Simulation summary

orthorhombic Pd(IO3)2 (palladium(II) iodate) (space group Pbca), after r2SCAN+rVV10 structural relaxation by hybrid DFT (HSE06) → calculated electronic band gap 2.85 eV
monoclinic Mo2S3 (dimolybdenum trisulfide) (space group P21/m) by BLYP → magnetic moment per atom 0.00 μB/atom
rock-salt CaSe (space group Fm-3m) by r2SCAN+D3 → mean atomic volume 25.6 Å³/atom
orthopyroxene manganese metagermanate by DFT (LDA) → mean atomic volume 11.6 Å³/atom [experiment: volume 12.20 Å³/atom (diffraction)]